DFT results

Calculations on InGa3P4 (space group Pm-3m, #221) with BEEF-vdW yield a density of states N(E) averaged over approximately EF ± 0.4 eV of 0.487 states/eV per atom.
With PET-OMAD-S (machine-learned potential), we obtain for Pb5SSe3Te (space group Cm, #8) an incompressibility of 47 GPa.
Calculations on the (010) surface of IrIn2BiO8 (space group Cmmm) (10.4 Å film) with r²SCAN (remark: not the ground state) yield a VBM depth below vacuum of 6.45 eV.
Calculations on Se substituting for P (site 1 of 2) in In4P2AsSb (space group I-4) (1 in 10) with r²SCAN yield an a of 6.148 angstrom, a cell length c of 12.28 angstrom, a mean dopant–neighbour distance over the 4 closest atoms of 2.749 angstrom and a change in average atomic volume of 1.604 %.
Calculations on an arsenic dopant on a selenium site in NbW3S6Se2 (space group Imm2, #44) (1 out of 4) with HSE06+D3(BJ) yield a density of states N(E) averaged over approximately EF ± 0.4 eV of 0.282 states/eV per atom.
In experiments on TiPd3 (P63/mmc), the formation enthalpy is -260 kJ/mol. Calculations on D024 TiPd3 (space group P63/mmc, #194) with optB88-vdW (remark: doubtful: it includes the strain energy of another functional's geometry) yield an E_f of -0.64 eV/atom.
With MACE-MPA-0 (machine-learned potential), we obtain for K2MgGeSe4 (space group I-42m, #121) an E_f of -0.96 eV/atom.
With PBEsol, we obtain for a neutral missing fluorine atom in CrVP2O8F2 (space group P-1, #2) (28-atom supercell) a M_tot per cell of 7 μ_B and a largest atomic spin magnetic moment of 2.293 μ_B.
Calculations on CaHfNi2 (space group P4/mmm, #123) with SevenNet-0 (machine-learned potential) yield an E_f of -0.29 eV/atom.
Calculations on a silicon dopant on an arsenic site in CsMg4P2As (space group P4/mmm, #123) (1 out of 4) with PBEsol yield an energy of substitution of 2.18 eV.
Calculations on ScCo2BSi (space group I4mm, #107) with HSE06 (remark: doubtful: it includes the strain energy of another functional's geometry) yield an E_f of -0.51 eV/atom.
With r2SCAN+SOC, we obtain for LaPdSn (space group P31m, #157) a density of states N(E) averaged over approximately EF ± 0.4 eV of 0.367 states/eV per atom.
With PBEsol, we obtain for a neutral H interstitial in CuAlF6 (space group R-3) (32-atom cell) a R(589 nm) of 21.27 %, a n(589 nm) of 1.913, a k at 589 nm of 1.111, a n(193 nm) of 1.305 and a k at 193 nm of 0.009.
With HISS, we obtain for Ga3Al19In2Sb24 (space group P31m, #157) (middle dopant–dopant configuration) a computed widest gap in the density of states around EF of 1.375 eV and a computed energy gap between occupied and unoccupied states of 1.375 eV.
Calculations on Nb substituting for Hf in BaHfS3 (space group Cmmm) (1 in 6) with PBE0 yield a computed energy gap between occupied and unoccupied states of 1.450 eV, a M_tot per cell of 1 μ_B and a largest atomic spin magnetic moment of 0.596 μ_B.
As measured, Ni3Sn (P63/mmc) has a formation enthalpy of -93.8 kJ/mol. With r²SCAN, we obtain for Ni3Sn (space group Pmmn, #59) an E_f of -0.14 eV/atom.
Calculations on Na2CdCl4 (space group Cmmm, #65) with PET-OMAD-S (machine-learned potential) yield a mean atomic volume of 25.0 Å^3/atom.
With r²SCAN, we obtain for a tantalum dopant on a hafnium site (9-fold site) in Hf3CuGa3 (space group C2/m, #12) (1 out of 18) an energy of substitution of 0.89 eV.
Calculations on a ScCo2(10-10) slab (space group P63/mmc, #194) (film thickness 4.1 Å) with HSE06 (remark: doubtful: it includes the strain energy of another functional's geometry) yield a surface energy γ of 1.39 J/m².
Calculations on a Zr2ZnN(100) slab (space group Cmcm, #63) (film thickness 4.9 Å) with HISS yield a density of states N(E) averaged over approximately EF ± 0.2 eV of 0.746 states/eV per atom.
Calculations on a cesium copper tribromide(100) slab (space group I4/mmm, #139) (film thickness 11.0 Å) with HSE06 yield a CBM depth below vacuum of 5.91 eV.
With HSE06, we obtain for HgZnCd3STe4 (space group P1) (remark: doubtful: it includes the strain energy of another functional's geometry) an E_mix (ref. HgZn4STe4 and HgCd4STe4, both I-4) of 2.228 meV atom⁻¹.
Calculations on an iron dopant on a cobalt site (site 4 of 4) in TiTaNb2Co8 (space group P3m1, #156) (1 out of 24) with r²SCAN (remark: doubtful) yield an a of 4.786 angstrom, a cell length c of 7.788 angstrom, a mean dopant–neighbour distance over the 6 closest atoms of 2.390 angstrom and a change in average atomic volume of 0.310 %.
With HSE06, we obtain for a neutral N interstitial in HfZrTi4N6 (space group P3m1) (48-atom cell) a density of states N(E) averaged over approximately EF ± 0.4 eV of 0.296 states/eV per atom.
With HSE06, we obtain for a SrPtZn(100) slab (space group P4/nmm, #129) (film thickness 8.7 Å) a computed band gap of 0.00 eV.
Calculations on a sheet of UNI (space group P4/nmm) (1 layer) with rVV10 yield an E_f of -1.55 eV/atom.
With HSE06, we obtain for the (001) surface of Ti2GeO6 (space group P42/mnm) (8.8 Å film) a surface energy γ of 1.82 J/m².
Calculations on Ge substituting for Al (next to 4 As) in GaAl3P2As2 (space group P-4m2) (1 in 12) with r²SCAN yield an a of 3.946 angstrom, a cell length c of 11.16 angstrom, a mean dopant–neighbour distance over the 4 closest atoms of 2.517 angstrom and a change in average atomic volume of 0.572 %.
With WC, we obtain for a neutral missing manganese atom in Sr2MnAsO6 (space group I4/m, #87) (40-atom supercell) a M_tot per cell of 9 μ_B and a largest atomic spin magnetic moment of 2.678 μ_B.
With MACE-MPA-0 (machine-learned potential), we obtain for Mn2Ag2AlS6 (space group C2/m, #12) a shear modulus (VRH average) of 16.52 GPa, a Young's modulus (Voigt–Reuss–Hill average) of 44.18 GPa, a Hill-averaged Poisson ratio of 0.338, a vL (polycrystal) of 4.148 km/s, an isotropic aggregate VS of 2.055 km/s and an elastic-constant Debye temperature TD of 248.8 K.
Calculations on a neutral missing rhodium atom in Rh2AuIn (space group P4/mmm, #123) (32-atom cell, chemical potentials of the pure elements) with PET-OMat-S (machine-learned potential) yield a ΔEf of 0.15 eV.
Calculations on a lithium dopant on a cadmium site (site 1 of 5) in Cd5STe4 (space group Cm, #8) (1 out of 15) with PBEsol (remark: doubtful) yield an energy of substitution of -0.24 eV.